Computed values

| Formula | Symmetry | System | Functional | Computed E_gap [eV] | measured |
|---|---|---|---|---|---|
| orthorhombic BaPbZr2O6 | Amm2 | -2.4% biaxial strain parallel to (001) | WC | 3.37 | - |
| ZrTiO4 | I-4m2 | +1.6% biaxial strain in the (001) plane | hybrid DFT (HSE06) | 3.48 | unstrained ZrTiO4 (alloy, Pbcn): band gap 3.65 eV (diffuse reflectance at room temperature) |
| hexagonal close-packed Tc | - | uniaxial strain ε = +2.4% along [1-100] | vdW-DF-cx | 0.00 | unstrained Tc (P63/mmc): band gap 0 eV (a metal, no gap) |
| orthorhombic ordered Hf0.25Ti0.75O2 | Immm | +2.25% biaxial strain parallel to (001) | GFN1-xTB (tight binding) | 1.47 | - |